First-principles data

Q: What does r²SCAN give for Cs₂SrMnI₂Br₄ (I4/mmm)?
A: The volume per atom is 39.5 A^3/atom.

Task: estimate the PET-OMAD-S (machine-learned potential) result for the barium rhodium tantalum oxide Ba₂RhTaO₆ (Fm3̄m).
Answer: volume per atom 13.0 A^3/atom

Task: estimate the BLYP result for the cadmium scandium oxide CdSc₃O (Pm3̄m).
Answer: volume per atom 18.1 A^3/atom

Task: estimate the r2SCAN+SOC result for HfZr5Rh4Cu2 (I4mm).
Answer: volume per atom 17.4 A^3/atom

Task: estimate the optB88-vdW result for In5P2As3 (R3m).
Answer: volume per atom 28.6 A^3/atom

Task: estimate the r²SCAN result for beta′-molybdic oxide (P2₁/c).
Answer: volume per atom 13.4 A^3/atom
Measurements on it find a volume of 13.34 Å³/atom (diffraction).

Task: estimate the r²SCAN result for the tantalum titanium carbide Ta₃TiC₂ (Pm).
Answer: volume per atom 13.6 A^3/atom

Q: What does GFN1-xTB (tight binding) give for WMo₃SSe₇ (P3m1) (remark: doubtful: it relaxed to a cell whose proportions differ from the given one's by over 8%)?
A: The volume per atom is 19.5 A^3/atom.

Task: estimate the PBEsol result for the copper mercury tin sulfide Cu₂HgSnS₄ (I4̄2m) (under biaxial strain of -0.75% in the (001) plane).
Answer: volume per atom 20.7 A^3/atom

Task: estimate the HSE06 result for the rhenium vanadium boride ReVB₂ (Amm2).
Answer: volume per atom 9.3 A^3/atom

Task: estimate the LDA result for the hafnium titanium nitride HfTi₂N (Cmmm).
Answer: volume per atom 14.1 A^3/atom

Task: estimate the PET-OMAD-S (machine-learned potential) result for the barium tungsten arsenide BaWAs₃ (C2/m) (at 1.5 GPa).
Answer: volume per atom 27.1 A^3/atom

Q: What does r²SCAN give for the lanthanum nickel germanide La₂Ni₃Ge (P6̄m2)?
A: The volume per atom is 20.1 A^3/atom.

Q: What does PBEsol+D3(BJ) give for SrBaNI (P-6m2)?
A: The volume per atom is 27.3 A^3/atom.

Task: estimate the vdW-DF3-opt2 result for Cu3Se2 (R32).
Answer: volume per atom 16.6 A^3/atom
As measured, Cu3Se2 (P-421m) has a volume of 17.54 Å³/atom (diffraction).

Q: What does r2SCANh give for SrCaSc2P2O2 (Pm)?
A: The volume per atom is 22.7 A^3/atom.

Task: estimate the MS-PBEl result for aluminium antimonide (F4̄3m) (at 2 GPa).
Answer: volume per atom 29.0 A^3/atom
In the lab, AlSb (F-43m) at ambient pressure shows a volume of 28.86 Å³/atom (diffraction).

Task: estimate the PET-MAD-S 1.6 (machine-learned potential) result for YPb2 (Cmcm) (+0.75% biaxial strain in the (100) plane).
Answer: volume per atom 28.9 A^3/atom
In experiments on unstrained YPb2 (Cmcm), the volume is 27.77 Å³/atom (diffraction).

Q: What does PBEsol give for the Ti-Ta-Mo compound TiTaMo₂ (Pmmm)?
A: The volume per atom is 15.9 A^3/atom.

Q: What does mBEEF give for the Ni-Al compound Ni₂Al₃ (I4/mmm)?
A: The volume per atom is 12.4 A^3/atom.

Task: estimate the SOGGA result for the Au-Ag compound Au₂Ag₃ (C2/m).
Answer: volume per atom 16.5 A^3/atom

Task: estimate the PBEsol result for Co7Ge (Fm-3m).
Answer: volume per atom 10.6 A^3/atom

Q: What does SCAN give for HfNbO4 (I-4m2) (at 4 GPa)?
A: The volume per atom is 13.4 A^3/atom.

Task: estimate the HSE12 result for the V-Ru-Zn compound V₂Ru₃Zn (P4/mmm) (-0.8% [001] uniaxial strain).
Answer: volume per atom 13.2 A^3/atom